First-principles data

SiSe$_2$ [I-42d], at 6 GPa by CHGNet 0.3.0 (machine-learned potential) (remark: doubtful: it relaxed to a cell whose proportions differ from the given one's by over 8%) → volume 21.6 Å³/atom; vs experiment: SiSe2 (Ibam) at ambient pressure: volume 28.28 Å³/atom (diffraction)